compound & space group & system & theory & remark & result & measured \\
\hline
L12 Rh3Nb & - & - & PET-OMat-S (machine-learned potential) & - & volume per atom 14.8 Å3/atom & volume = 14.34 Å³/atom (diffraction) \\
NbTa2B6 & R-3m, #166 & - & PET-OMAD-S (machine-learned potential) & - & enthalpy of formation -0.75 eV per atom & - \\
B2 AuLu & Pm-3m, #221 & under biaxial strain of +1.5% in the (001) plane & DFT-r2SCAN & - & room-temperature resistivity 19.0 uOhm cm & - \\
AlB2-type YB2 & P6/mmm, #191 & under biaxial strain of +1.5% in the (10-10) plane & DFT-PBEsol & - & near-Fermi-level density of states (DOS, window half-width ≈ 0.2 eV) 0.339 states/eV per atom; average band velocity magnitude at EF 5.973 10⁵ m/s; direction-averaged ωp 5.237 eV; product of resistivity and electron mean free path, averaged over directions 11.30 10⁻¹⁶ Ω m²; strain-induced change in total energy 6.962 meV/atom; mean in-plane stress (negative in compression) 6.029 GPa & - \\
rock-salt ScP & - & - & DFT-r2SCAN & - & bulk modulus B 102 GPa & - \\
γ''-Ni3Nb & - & - & DFT-PBEsol & - & volume per atom 11.9 Å3/atom & volume = 12.14 Å³/atom (diffraction) \\
Al & Fm-3m, #225 & under biaxial strain of +0.75% in the (001) plane & PBE+D4 & - & ρ0λ within the basal plane 4.942 10⁻¹⁶ Ω m²; bulk resistivity × MFP, c direction 5.119 10⁻¹⁶ Ω m² & - \\
YPtAs & F-43m & on the lattice of YPtSb & PBE0 & doubtful: the run may have ended in a false, metastable or unconverged electronic or spin state & calculated smallest valence-to-conduction band gap at the same k-point 0.502 eV & - \\
L12 AgAu3 & Pm-3m & - & PET-OMAD-S (machine-learned potential) & - & S-wave velocity of the polycrystalline material 1.284 km/s; Debye temperature (elastic) 169.0 K & - \\
antifluorite Li2S & - & sheared by +4.5% between the [110] and [001] axes & DFT-PBE & - & strain-induced change in total energy 3.269 meV/atom; shear stress 1.500 GPa & - \\
GeSiO4 & Cmmm, #65 & - & DFT-PBEsol & - & enthalpy of formation -2.25 eV per atom & - \\
C & R-3m, #166 & under biaxial strain of -1% in the (0001) plane & GFN1-xTB (tight binding) & - & calculated energy band gap 0.00 eV & unstrained C (diamond, Fd-3m): band gap = 5.4 eV (298 K) \\
akimotoite (MgSiO3) & R-3, #148 & under 12 GPa pressure & PET-OMAD-S (machine-learned potential) & - & volume per atom 8.4 Å3/atom & MgSiO3 (R-3) at ambient pressure: volume = 8.75 Å³/atom (diffraction) \\
Mg2CaSb2 & P-3m1, #164 & - & rev-vdW-DF2 & - & volume per atom 29.1 Å3/atom & volume = 28.51 Å³/atom (diffraction) \\
cubic perovskite CaCsF3 & Pm-3m, #221 & under 2 GPa pressure & WC & - & volume per atom 17.5 Å3/atom & - \\
alpha-B & R-3m, #166 & - & PBE+D3 & - & volume per atom 7.2 Å3/atom & volume = 7.32 Å³/atom (diffraction) \\
NbAs & P-6m2 & - & PET-OMAD-S (machine-learned potential) & - & Voigt–Reuss–Hill shear modulus 86.97 GPa; Hill Young's modulus EH 219.1 GPa; C11 203.5 GPa; C12 87.63 GPa; C13 132.8 GPa; C33 318.3 GPa & - \\
TiNbN2 & P4/nmm, #129 & same cell size and shape as HfTiN2 & DFT (LDA) & - & near-Fermi-level density of states (DOS, window half-width ≈ 0.2 eV) 0.472 states/eV per atom & - \\
Ti3Ta3Al2 & R32 & - & PET-OMat-S (machine-learned potential) & - & volume per atom 17.1 Å3/atom & - \\
NaH & Fm-3m, #225 & under 3 GPa pressure & DFT-PBEsol & - & cell parameter a 4.631 Å; mass density 1.605 g/cc; average nearest-neighbor distance 2.315 Å; shortest Na–neighbor distance in the first coordination shell 2.315 Å; longest Na–neighbour distance in the first coordination sphere 2.315 Å; relative volume variation -9.748 % & NaH (rock salt, Fm-3m) at ambient pressure: a = 4.88 Å (X-ray diffraction); NaH (rock-salt, Fm-3m) at ambient pressure: density = 1.4 g/cm³ \\
BaIr2P2 & I4/mmm & - & PET-OMAD-S (machine-learned potential) & - & bulk modulus B 98 GPa & - \\
zinc-blende InP & - & under uniaxial strain of -1.5% in the [001] direction & SCAN & - & hole effective mass mh* harmonically averaged over directions 0.156 m_0; strain-induced change in total energy 1.401 meV/atom; uniaxial tensile stress (negative in compression) -0.947 GPa & unstrained InP (F-43m): hole mass = 0.6 m_e (298 K, density-of-states) \\
MgCd2S3 & Imm2, #44 & - & DFT-PBEsol & - & volume per atom 24.0 Å3/atom & - \\
K4ICl3 & Pm-3m & - & DFT-PBE & - & volume per atom 36.6 Å3/atom & - \\